GW (G0W0 from PBE) gives Si3GeSn2 (I-4m2) a theoretical band gap of 0.77 eV.
DFT (PBEsol) gives SnSi2GeO8 (C2) (under uniaxial strain of +3.6% in the [010] direction) a theoretical band gap of 3.42 eV.
r2SCAN meta-GGA gives a sheet of As2Te3 a theoretical band gap of 0.63 eV.
DFT (PBE) predicts that Mo3Ru6Ni (P3m1) (under uniaxial strain of +1.5% in the [1-100] direction) has a theoretical band gap of 0.00 eV.
DFT (PBEsol) gives AlTaO4 (I4_1/amd) a theoretical band gap of 3.82 eV.
HSEsol predicts that Al2PAs (P3m1) (+1.5% uniaxial strain along [11-20]) has a theoretical band gap of 1.79 eV.
In the lab, GaAlO3 (alloy, R-3c) shows a band gap of 6.45 eV (film, XPS energy-loss onset). HSEsol predicts that beta-GaAlO3 (under uniaxial strain of +1.6% in the [100] direction) has a theoretical band gap of 5.12 eV.
In the lab, SiC (4H, P63mc) shows a band gap of 3.3 eV (indirect). PBE+D3 predicts that SiC (P3m1) has a theoretical band gap of 1.76 eV.
WC predicts that BaSrZr2O6 (Cmmm) has a theoretical band gap of 3.06 eV.
In the lab, unstrained CuAlS2 (chalcopyrite, I-42d) shows a band gap of 3.5 eV. DFT-LDA predicts that chalcopyrite CuAlS2 (under uniaxial strain of +2% in the [001] direction) has a theoretical band gap of 2.08 eV.
r²SCAN+rVV10 predicts that AlB2As3 (P-3m1) has a theoretical band gap of 0.00 eV.
In the lab, Rb2Te (phase not stated) shows a band gap of 3.3 eV. GW (G0W0 from PBE) gives antifluorite Rb2Te a theoretical band gap of 3.37 eV.
DFT (PBE) predicts that AuSbTe2 (R3m) (-1.5% (0001) biaxial strain) has a theoretical band gap of 0.00 eV.
DFT-LDA predicts that PdIn3 (P6_3/mmc) has a theoretical band gap of 0.00 eV.
HSEsol predicts that beta-LaSc3B4O12 has a theoretical band gap of 6.40 eV.
HSE06 hybrid DFT gives Cd2SeTe (P3m1) (+3% (0001) biaxial strain) a theoretical band gap of 0.88 eV.